Pb substituting for In (next to 9 Ta) in Ta6In5 (space group P63/mmc) (1 in 20) was studied in r2SCAN+rVV10, where its density of states within about 0.4 eV of the Fermi level equals 0.436 states/eV per atom.

ordered Al0.625In0.375P0.5As0.25Sb0.25 (space group Cm) was studied in PET-OMAD-S (machine-learned potential), where its longitudinal speed of sound in a polycrystal equals 4.981 km/s, its transverse speed of sound in a polycrystal equals 2.701 km/s and its elastic Debye temperature equals 307.4 K.

Within PET-OMAD-S (machine-learned potential), ScTaAlGaSi2 (space group C2) is found to have an energy of mixing from ScTaGa2Si2 and ScTaAl2Si2 in the C2 structure of 5.269 meV/atom.

a (100)-oriented ZrO2 surface (space group Pca21) (film 5.3 angstroms in thickness) was studied in PBE (remark: doubtful: the cells may differ in a second way, such as a distortion that only some of them made, so their differences needn't come from the stated change), where its surface energy equals 1.00 J/m2. Measurements on ZrO2 (monoclinic, P21/c) find a mean surface energy of 2.9 J/m² (surface enthalpy, hydrated surface, averaged over facets, calorimetry on nanoparticles).

HfMoN2 (space group P-6m2) was studied in RPBE, where its density of states within about 0.4 eV of the Fermi level equals 0.429 states/eV per atom.

a (001)-oriented Pt2Ge3 surface (space group Pnma) (film 9.3 angstroms in thickness) was studied in optB88-vdW (remark: doubtful: it includes the strain energy of another functional's geometry), where its surface energy equals 1.32 J/m2.

a (0001)-oriented Ag surface (space group R-3m) (film 14.0 angstroms in thickness) was studied in PBE+D3, where its density of states within about 0.2 eV of the Fermi level equals 0.297 states/eV per atom.

Within PBE, SrI2 (space group Pnma) is found to have a lattice constant a of 12.57 Å, a lattice constant b of 5.035 Å, a lattice constant c of 8.513 Å, a density of 4.208 g/cm³, a mean distance to the nearest neighbour of 3.357 Å and a shortest distance between two atoms of 3.331 Å. In the lab, it shows a = 12.328, b = 4.92, c = 8.384 Å (diffraction, on the paper's own axes). In the lab, SrI2 (Pbca) shows a density of 4.55 g/cm³.

Within HSE06@PBE, a 2D form of Si2Ge2H is found to have an electron affinity of 3.36 eV.

ordered Sc0.5In0.5N (space group R-3m) was studied in LDA, where its calculated band gap equals 1.74 eV.

Within PBE, the (100) surface of ZrSiS (space group P4/nmm) (5.3 Å film) (remark: doubtful: it includes the strain energy of another functional's geometry) is found to have a surface energy of 1.76 J/m2.

zinc-blende GaP (space group F-43m) was studied in MACE-MPA-0+D3(BJ) (machine-learned potential), where its volume equals 20.2 Å³/atom. In experiments on it, the volume is 20.24 Å³/atom (diffraction).